{"compound": "YAgSe2", "space_group": "P-3m1", "system": "(11-20) face, thickness t = 8.0 Å", "method": "DFT (PBEsol)", "electron affinity [eV]": 3.89}
{"compound": "AgInGeO4", "space_group": "I-4", "system": "(100) surface, 5.4 Å film", "method": "DFT (r2SCAN)", "ionization potential [eV]": 6.94}
{"compound": "Rb2AgRhCl6", "space_group": "Fm-3m", "method": "DFT (r2SCAN)", "hole mass (harmonic mean over directions) [m_e]": 2.686}
{"compound": "Ga4TeSe3", "space_group": "P21/m", "system": "neutral Se-on-Ga antisite (site 1 of 4), 32-atom cell", "method": "HSE06+D3(BJ)", "remark": "doubtful", "calculated widest gap near the Fermi level [eV]": 0.722}
{"compound": "K4Ta3NbO12", "space_group": "Im-3m", "system": "neutral vacancy on the K sublattice (V_K), 40 atoms/cell", "method": "r2SCAN+rVV10", "calculated widest gap near the Fermi level [eV]": 2.603, "calculated gap between filled and empty levels [eV]": 0.000}
{"compound": "LaAg3Zn2", "space_group": "P6/mmm", "method": "DFT (r2SCAN)", "lattice constant a [Å]": 5.677, "lattice constant c [Å]": 4.291}
{"compound": "Cs2Mo3As3", "space_group": "P-6m2", "system": "Si atom occupying an As lattice site (Si_As) (site 2 of 2), 1 out of 12", "method": "hybrid DFT (HSE06)", "density of states within about 0.4 eV of the Fermi level [states/eV per atom]": 0.304}
{"compound": "CdO", "space_group": "I4/mcm", "experimental value": "CdO (rock salt, Fm-3m): smallest direct gap 2.3 eV", "method": "N12-SX", "calculated smallest direct gap [eV]": 1.912}
{"compound": "Ta5Ti3C8", "space_group": "R3m", "system": "P atom occupying a C lattice site (P_C) (site 2 of 8), x_P = 12.5%", "method": "mBEEF", "density of states within about 0.4 eV of the Fermi level [states/eV per atom]": 0.349}
{"compound": "RhSbO4", "space_group": "I41md", "method": "DFT (r2SCAN)", "remark": "doubtful", "calculated band gap [eV]": 0.74}
{"compound": "Y2RuFeSi2", "space_group": "P-4m2", "system": "Pb atom occupying a Si lattice site (Pb_Si), 1 out of 8", "method": "DFT (r2SCAN)", "density of states within about 0.4 eV of the Fermi level [states/eV per atom]": 0.698}
{"compound": "Sr2GeSe4", "space_group": "Ama2", "system": "S substituting for Se (3-fold site), 1 in 16", "experimental value": "undoped Sr2GeSe4 (Ama2): band gap 2.0 eV (optical)", "method": "HISS", "calculated widest gap near the Fermi level [eV]": 3.159, "calculated gap between filled and empty levels [eV]": 3.159}
{"compound": "Na2AcSbTe4", "space_group": "P2/m", "system": "neutral Te self-interstitial (Te_i), vs. pure elements, 32 atoms/cell", "method": "r2SCAN+SOC", "remark": "doubtful: it includes the strain energy of another functional's geometry", "defect formation energy [eV]": 0.60}
{"compound": "Li2IrBr5Cl", "space_group": "P1", "method": "rev-vdW-DF2", "volume [Å³ per atom]": 23.6}
{"compound": "InAl3B2As6", "space_group": "P1", "system": "Ga substituting for B (site 1 of 2), 1 in 8", "method": "hybrid DFT (HSE06)", "remark": "doubtful: it includes the strain energy of another functional's geometry", "substitution energy [eV]": -2.47}
{"compound": "Ni3InAl2", "space_group": "P4/mmm", "system": "(110) face, thickness t = 8.3 Å", "method": "r2SCAN+rVV10", "surface energy [J/m²]": 1.69}
{"compound": "CoTiRhSe4", "space_group": "Cm", "method": "hybrid DFT (HSE06)", "remark": "doubtful: it includes the strain energy of another functional's geometry", "energy of formation [eV per atom]": -0.91}
{"compound": "Ba2Sr3InGa5", "space_group": "P-6m2", "system": "Sc substituting for Sr (14-fold site), 1 in 12", "method": "hybrid DFT (HSE06)", "substitution energy [eV]": 0.60}
{"compound": "SnGe5Si2", "space_group": "Amm2", "system": "C atom occupying a Si lattice site (C_Si), 1 out of 8", "method": "optB88-vdW", "remark": "doubtful: it includes the strain energy of another functional's geometry", "substitution energy [eV]": 2.21}
{"compound": "ScRh2NiB", "space_group": "P4/mmm", "system": "Co atom occupying a Rh lattice site (Co_Rh), 1 out of 12", "method": "r2SCAN+rVV10", "substitution energy [eV]": 1.13}
{"compound": "BaPbHf2O6", "space_group": "Amm2", "method": "r2SCANh", "calculated widest gap near the Fermi level [eV]": 4.974, "calculated gap between filled and empty levels [eV]": 4.974}
{"compound": "LaRhAl2", "system": "(001)-oriented slab, approximately 11 Å thick, indexed in the ordered unit cell, with Ga on the outermost Al sites", "method": "DFT (PBEsol)", "density of states within about 0.2 eV of the Fermi level [states/eV per atom]": 0.672}
{"compound": "MgPd2Cu", "space_group": "C2/m", "system": "Li atom occupying a Cu lattice site (Li_Cu), 1 out of 8", "method": "DFT (PBEsol)", "remark": "doubtful: the cells may differ in a second way, such as a distortion that only some of them made, so their differences needn't come from the stated change", "lattice constant a [Å]": 6.037, "lattice constant b [Å]": 6.052, "lattice constant c [Å]": 6.835, "mean distance from the doped site to its 14 nearest neighbours [Å]": 2.808}
{"compound": "W5Mo7", "space_group": "P2/m", "system": "neutral vacancy on the W sublattice (V_W) (site 4 of 4), 24-atom supercell, Mo-rich conditions", "method": "hybrid DFT (HSE06)", "remark": "doubtful: it includes the strain energy of another functional's geometry", "defect formation energy [eV]": 4.02}
{"compound": "SrIrNiZn", "space_group": "R3m", "system": "neutral vacancy on the Sr sublattice (V_Sr), vs. pure elements, 32 atoms/cell", "method": "DFT (r2SCAN)", "defect formation energy [eV]": 2.91}
{"compound": "M-type GdTaO4", "space_group": "C2/c", "system": "Sn atom occupying a Ta lattice site (Sn_Ta), 1 out of 4", "method": "DFT (PBEsol)", "net spin moment of the cell [μB]": 27, "largest spin moment on one atom [μB]": 6.853}
{"compound": "LaO2", "space_group": "Immm", "system": "Zr atom occupying a La lattice site (Zr_La), 1 out of 10", "method": "r2SCAN-L", "calculated widest gap near the Fermi level [eV]": 1.060, "calculated gap between filled and empty levels [eV]": 1.060}
{"compound": "Sc9Ga3O2", "space_group": "P-3m1", "method": "DFT (r2SCAN)", "density of states within about 0.4 eV of the Fermi level [states/eV per atom]": 0.838}
{"compound": "La6AlCrO2", "space_group": "Fm-3m", "method": "PBEsol+DMFT", "largest lasting moment of a d shell in the paramagnet [μB]": 4.743, "largest instantaneous moment of a d shell [μB]": 4.774}
{"compound": "AgInSn3", "space_group": "C2/m", "system": "(001) face, thickness t = 11.6 Å", "method": "DFT (PBEsol)", "surface energy [J/m²]": 0.51}
{"compound": "Ca2RuIrSn4", "space_group": "Amm2", "system": "Sr substituting for Ca (next to 3 Ir and 10 Sn), 1 in 8", "method": "PET-MAD-S 1.6 (machine-learned potential)", "substitution energy [eV]": 0.16}
{"compound": "Ni6Zn2C", "space_group": "Fm-3m", "method": "hybrid DFT (HSE06)", "calculated band gap [eV]": 0.00}